According to MACE-MPA-0 (machine-learned potential), Ta$_{2}$CO (P3m1, no. 156) has a lowest zone-centre optic mode frequency (negative when imaginary) of 69.81 cm-1.

According to HSE06, MgLa$_{2}$TiO$_{6}$ (C2/m, no. 12) has a computed E$_{g}$ (direct) of 5.049 eV.

At the rMS-RPBEl level, W$_{2}$Rh$_{2}$CuAl$_{3}$ (P4mm, no. 99) (on the lattice of W2Ag2CuAl3) shows a DOS near E$_{F}$ (about ±0.2 eV) of 0.518 states/eV per atom.

At the r2SCAN level, HfTaB$_{4}$ (P6/mmm, no. 191) (on the lattice of HfZrB4) shows a ρ$_{ab}$ (phonon-limited, 300 K) of 9.358 uOhm cm, a c-axis resistivity due to electron-phonon scattering at 300 K of 10.84 uOhm cm, an electron-phonon mass enhancement parameter λ of 0.506 and a conduction-electron mean free path at 300 K of 10.13 nm.

At the LDA level, GeHgSe2 (R3m) (on the lattice of SnHgSe2) shows a lowest zone-centre optic mode frequency (negative when imaginary) of 29.27 cm-1.

According to SevenNet-l3i5 (machine-learned potential), SrLuZn$_{2}$Ga$_{2}$ (P$\bar{3}$m1, no. 164) has a formation energy from the elements of -0.49 eV atom⁻¹.

According to HSE06, Ag$_{4}$SiGeO$_{6}$ (Cm, no. 8) has a computed E$_{g}$ (direct) of 1.295 eV.

According to LDA, zinc blende ZnTe has a V/N of 26.7 Å^3/atom. In experiments on it, the volume is 28.22 Å³/atom (diffraction).

According to r2SCAN+D3(BJ), TiMoS$_{3}$Se (P3m1, no. 156) (+0.75% uniaxial strain along [11-20]) (remark: without LO-TO splitting) has a maximum zone-center phonon frequency (no LO-TO splitting) of 426 cm-1.

At the B3LYP level, Si$_{3}$GeSn$_{2}$ (I$\bar{4}$m2, no. 119) (+3% biaxial strain in the (001) plane, other dimensions held) shows a computed energy band gap of 0.71 eV.

At the r2SCAN level, LiRhF$_{4}$ (Cmmm, no. 65) (+1.2% uniaxial strain along [010]) shows a total energy per atom referenced to zero strain of 0.247 meV atom⁻¹ and a uniaxial stress (tension positive) of 0.577 GPa.

At the Stillinger-Weber (force field) level, Cd$_{5}$ZnSeS$_{3}$Te$_{2}$ (Cm, no. 8) (-2% biaxial strain in the (010) plane) (remark: without LO-TO splitting) shows a maximum zone-center phonon frequency (no LO-TO splitting) of 414 cm-1.